{"compound": "rock-salt ZrN", "space_group": "Fm-3m", "system": "at 8 GPa", "method": "DFT-PBE", "calculated band gap [eV]": 0.0, "measured": "ZrN (Fm-3m) at ambient pressure: band gap 0 eV (a metal, no gap)"}
{"compound": "Au1 Cu1 Pb4 Sn4", "space_group": "C2", "system": "under biaxial strain of -1% in the (001) plane", "method": "PET-OMat-S (machine-learned potential)", "volume [A^3/atom]": 27}
{"compound": "F4 K1 Mn1 Tl1", "space_group": "I4mm", "method": "DFT-r2SCAN", "magnetic moment [μB/atom]": 0.7}
{"compound": "Fe3 Mn1", "space_group": "P4/mmm", "method": "DFT-PBE", "remark": "doubtful: it includes the strain energy of another functional's geometry", "structural energy difference relative to the Cmmm form [meV per atom]": -67.09}
{"compound": "Al1 Cu1 Ru1", "space_group": "F-43m", "method": "PET-OMat-S (machine-learned potential)", "longitudinal wave velocity of the polycrystalline aggregate [km s⁻¹]": 4.827, "polycrystalline transverse sound velocity [km s⁻¹]": 1.208, "θD from the mean sound velocity [K]": 165.8}
{"compound": "Ca1 Pb1 Pd2 Zr1", "space_group": "Cmmm", "method": "PET-OMAD-S (machine-learned potential)", "GH [GPa]": 31.96, "Hill Young's modulus EH [GPa]": 85.16}
{"compound": "Au1 Cu1 Sn1", "space_group": "I4/mmm", "method": "DFT-PBE", "lattice parameter a [Å]": 4.166, "lattice constant c [Å]": 12.99, "theoretical density [g/cm^3]": 11.18, "⟨dNN⟩ [Å]": 2.716}
{"compound": "As1 Br1 Co1 Zn1", "space_group": "R3m", "system": "under biaxial strain of -2.4% in the (0001) plane", "method": "DFT-PBE", "electronic density of states near the Fermi level (within about 0.2 eV) [states/eV per atom]": 0.325, "mean Fermi speed [10⁵ m/s]": 3.349}
{"compound": "double perovskite Sr₂CuTeO₆", "method": "DFT-r2SCAN", "lattice parameter a [Å]": 5.424, "lattice constant c [Å]": 8.547, "theoretical density [g/cm^3]": 6.108, "⟨dNN⟩ [Å]": 2.072, "shortest O–neighbor distance in the first coordination shell [Å]": 1.916, "d_max from O to its first coordination shell [Å]": 1.978, "measured": "a = 5.431, c = 8.466 Å (diffraction)"}
{"compound": "α-SnSe", "system": "under biaxial strain of -0.8% in the (100) plane", "method": "rev-vdW-DF2", "lattice parameter a [Å]": 11.73, "lattice parameter b [Å]": 4.164, "lattice constant c [Å]": 4.426, "theoretical density [g/cm^3]": 6.072, "⟨dNN⟩ [Å]": 2.782, "shortest Sn–neighbor distance in the first coordination shell [Å]": 2.782, "measured": "SnSe (orthorhombic GeSe-type, Pnma): a = 11.507, b = 4.155, c = 4.447 Å (Pnma setting, powder diffraction, on the paper's own axes); unstrained SnSe (Pnma): density 6.18 g/cm³ (theoretical (fully dense) density)"}
{"compound": "zinc-blende SiGe", "space_group": "F-43m", "method": "PET-MAD-S 1.6 (machine-learned potential)", "GH [GPa]": 47.42, "Hill Young's modulus EH [GPa]": 118.3, "structural energy difference relative to the P-6m2 form [meV per atom]": -13.07, "Poisson's ratio (Hill)": 0.247, "empirically estimated Vickers hardness [GPa]": 7.161, "longitudinal wave velocity of the polycrystalline aggregate [km s⁻¹]": 6.013}
{"compound": "Br2 O1 Sr2", "space_group": "Cmmm", "method": "DFT-r2SCAN", "volume [A^3/atom]": 27}
{"compound": "Fe3 In1 O6", "space_group": "R3", "system": "under biaxial strain of +3% in the (0001) plane", "method": "PW91+U", "largest local spin magnetic moment μ_spin [μB]": 4.306}
{"compound": "GeSiN2O", "space_group": "Cm", "system": "+2% biaxial strain in the (001) plane, other dimensions held", "method": "DFT-PBEsol", "remark": "doubtful", "energy relative to the unstrained structure [meV per atom]": 9.302}
{"compound": "C2 Si1 Ti1", "space_group": "Ima2", "method": "PET-OMAD-S (machine-learned potential)", "bulk elastic modulus [GPa]": 182}
{"compound": "Mg2 Sb2 Sr1", "space_group": "P-3m1", "method": "DFT-PBE", "volume [A^3/atom]": 31, "measured": "volume 29.96 Å³/atom (diffraction)"}
{"compound": "Fe7 Pt1", "space_group": "Im-3m", "method": "MACE-MPA-0 (machine-learned potential)", "formation energy per atom [eV per atom]": 0.0}
{"compound": "TlI", "system": "sheet, +1.5% biaxial strain in its plane", "method": "SCAN", "energy relative to the unstrained structure [meV per atom]": 2.560, "average in-plane stress σ2D (+ tensile, − compressive) [N/m]": 0.453}
{"compound": "Hf1 Pd1 Si4", "space_group": "F222", "system": "under 20 GPa", "method": "DFT-PBEsol", "volume [A^3/atom]": 13}
{"compound": "Au1 Cd2 Cu1 Pb2", "space_group": "F222", "system": "under uniaxial strain of +1.5% in the [001] direction", "method": "DFT-PBE", "d_max from Pb to its first coordination shell [Å]": 3.867}
{"compound": "Al1 B3 N3 P1", "space_group": "Imm2", "method": "GFN1-xTB (tight binding)", "volume [A^3/atom]": 11}
{"compound": "Al3 O7 Ta1", "space_group": "C222₁", "method": "DFT-PBEsol", "lowest zone-center optical phonon frequency (negative if imaginary) [cm-1]": -266.1}
{"compound": "Ge5 N8 Zr1", "space_group": "R-3m", "method": "PET-OMat-S+D3(BJ) (machine-learned potential)", "C44 [GPa]": 130.9}
{"compound": "delta′-Ti₂N", "system": "under biaxial strain of +1.5% in the (001) plane", "method": "PET-OMAD-S (machine-learned potential)", "volume [A^3/atom]": 13, "measured": "unstrained Ti2N (I41/amd): volume 12.58 Å³/atom (diffraction)"}
{"compound": "Ir1 Sb1 Sc1", "space_group": "P-62m", "method": "DFT-PBEsol", "theoretical density [g/cm^3]": 10.68, "⟨dNN⟩ [Å]": 2.721, "lattice parameter a [Å]": 6.756, "lattice constant c [Å]": 4.237, "mean distance between the antimony site and the 9 closest atoms [Å]": 2.797}
{"compound": "Zr6TiN7", "space_group": "R-3m", "system": "+0.5% biaxial strain in the (0001) plane", "method": "DFT (LDA)", "volume [A^3/atom]": 11}
{"compound": "Cs6FeCoO5", "space_group": "Cm", "method": "DFT-r2SCAN", "largest local spin magnetic moment μ_spin [μB]": 3.470}
{"compound": "TiBiFe2O6", "space_group": "R3", "method": "DFT-PBE", "electronic density of states near the Fermi level (within about 0.2 eV) [states/eV per atom]": 0.743, "spin polarisation near the Fermi level [%]": 23.56, "largest local spin magnetic moment μ_spin [μB]": 3.377}
{"compound": "Mn3 Na2 O8 V1", "space_group": "R-3m", "method": "TPSS", "calculated band gap [eV]": 0.0}
{"compound": "C8 Ta1 Ti6 W1", "space_group": "P2/m", "system": "under uniaxial strain of -0.75% in the [010] direction", "method": "MACE-MPA-0 (machine-learned potential)", "energy relative to the unstrained structure [meV per atom]": 0.887, "axial stress under uniaxial loading (tensile positive) [GPa]": -3.692}
{"compound": "MgCd2ZnTe4", "space_group": "I-4", "system": "+1% biaxial strain in the (001) plane, other dimensions held", "method": "HSE06@PBE", "calculated band gap [eV]": 1.7}
{"compound": "Ag1 As2 Cu1 S2", "space_group": "Pmn2₁", "system": "under biaxial strain of -3% in the (010) plane", "method": "SevenNet-0 (machine-learned potential)", "volume [A^3/atom]": 21}